Simulation summary

## CrRu<sub>3</sub> [P6<sub>3</sub>/mmc, no. 194], (10-12) facet
r2SCAN results
surface formation energy: 2.8 J/m^2

## beta-cadmium diphosphide
r²SCAN+rVV10 results
enthalpy of formation: -0.2 eV atom⁻¹

## hexagonal close-packed yttrium, (20-23) facet
r2SCAN results
surface formation energy: 1.1 J/m^2

## Dy<sub>2</sub>MgO<sub>6</sub>Zr [P2<sub>1</sub>/c, no. 14]
HSE06 results
remark: 4f levels left out
calculated E<sub>g</sub>: 6.2 eV

## HfMn<sub>3</sub> [P3m1, no. 156], (10-10) facet
RPBE results
remark: relaxed again to a volume 10% smaller than its try's
adsorption energy of atomic nitrogen at the GGA-RPBE level: -1.99 eV

## Ag2HgSiSe4 [I-42m]
r²SCAN+rVV10 results
density ρ: 6.21 g/cm3
signed distance to the hull of all other phases (positive above): 29 meV atom⁻¹
cohesive energy: 3.13 eV atom⁻¹

## Ga4As3N [P-43m]
r2SCAN results
G-modulus: 52 GPa
Young's modulus: 131 GPa

## NdSbO4 [P21/c]
HSE06 results
remark: 4f levels left out
calculated E<sub>g</sub>: 4.3 eV

## C<sub>2</sub>HfTi [R-3m, no. 166], (10-14) facet
RPA, on RPBE's structures results
E<sub>ads</sub>^RPA(CO): -0.88 eV

## ThNi3Si2 [Imma]
r2SCAN results
bulk elastic modulus: 166 GPa

## TaCo2B2 [I4/mmm]
r2SCAN results
G-modulus: 202 GPa
Young's modulus: 499 GPa

## N<sub>5</sub>Ti<sub>6</sub> [C2/m, no. 12]
PBEsol results
G-modulus: 163 GPa
Young's modulus: 402 GPa

## InO<sub>32</sub>Sr<sub>23</sub>Zr<sub>4</sub> [Cmmm, no. 65]
r²SCAN0 results
calculated E<sub>g</sub>: 1.7 eV

## NbMo2O6 [P42/mnm]
PBEsol results
G-modulus: 107 GPa
Young's modulus: 279 GPa

## Mn<sub>3</sub>NZn antiperovskite
r2SCAN results
V/N: 12 Å^3/atom
experimental value: volume = 11.88 Å³/atom (diffraction)

## Al<sub>2</sub>CoHf<sub>6</sub> [P-62m, no. 189], (11-20) facet
RPBE results
adsorption energy of atomic hydrogen at the GGA-RPBE level: -1.02 eV

## La36Mo5O66(SO6) [P-1]
r2SCAN results
density ρ: 6.11 g/cm3
signed distance to the hull of all other phases (positive above): 50 meV atom⁻¹
cohesive energy: 6.69 eV atom⁻¹

## Cd2GeP4 [Pnma], (001) surface
r2SCAN results
ionization potential (IP): 5.0 eV

## aluminum telluride [Cc, no. 9]
r2SCAN results
density ρ: 4.43 g/cm3
signed distance to the hull of all other phases (positive above): 15 meV atom⁻¹
cohesive energy: 3.34 eV atom⁻¹
experimental value: Al2Te3 (phase not stated): density = 4.5 g/cm³ (300 K), cohesive energy = 3.36 eV per atom (heats of formation)

## ClDyS [P2<sub>1</sub>/c, no. 14]
r²SCAN+rVV10 results
V/N: 24 Å^3/atom

## InSb<sub>2</sub>Se [P4/mmm, no. 123]
r²SCAN+rVV10 results
V/N: 27 Å^3/atom

## NaNi<sub>3</sub>O<sub>4</sub> [P-1, no. 2]
r2SCAN results
elongation of the Wulff shape: 1.03
equilibrium crystal shape (ECS) flatness: 1.12
dominant facet family's share of the equilibrium crystal shape (ECS) area: 36 %
Wulff-averaged surface energy: 0.767 J/m^2
E<sub>f</sub> of a 5 nm nanoparticle: -1.189 eV atom⁻¹
sphericity of the Wulff shape: 0.80

## GdMn<sub>3</sub>O<sub>12</sub>V<sub>4</sub> [Im-3, no. 204]
HSE06 results
V/N: 10 Å^3/atom

## Co<sub>3</sub>Pd<sub>7</sub> [C2/m, no. 12]
r2SCAN results
magnetization M: 0.9 μB per atom

## C8O4Se2 [Pnnm], (120) surface
r²SCAN+rVV10 results
surface formation energy: 0.2 J/m^2

## LaPt<sub>9</sub>Y<sub>2</sub> [R-3m, no. 166], (0001) facet
r2SCAN results
remark: on the Pt side of (0001), next to Pt
r²SCAN barrier height ΔE‡ for dissociating adsorbed H<sub>2</sub>: 0.01 eV
final-state energy for H<sub>2</sub> dissociation onto adjacent sites (r2SCAN): -0.51 eV
E<sub>TS</sub> for H<sub>2</sub> dissociation in r2SCAN: -0.27 eV

## GeNV<sub>2</sub> [P6<sub>3</sub>/mmc, no. 194]
PBEsol results
magnetization M: 0.0 μB per atom

## N<sub>3</sub>Nd<sub>2</sub>Tc [Immm, no. 71]
r2SCAN results
enthalpy of formation: -1.2 eV atom⁻¹

## Mn5GeB2 [I4/mcm]
r2SCAN results
magnetization M: 1.3 μB per atom

## BrI<sub>2</sub>PZn<sub>3</sub> [Pm, no. 6], (010) facet
r²SCAN+rVV10 results
semi-local DFT electron affinity (EA): 3.61 eV
ionisation potential from a semi-local functional: 5.79 eV

## Ba<sub>2</sub>InSe<sub>5</sub>Y [Cmc2<sub>1</sub>, no. 36], neutral Se monovacancy, selenium chemical potential at its upper limit
r²SCANh results
formation energy E<sub>f</sub>: 2.1 eV

## InB3O6 [C2]
r2SCAN results
V/N: 12 Å^3/atom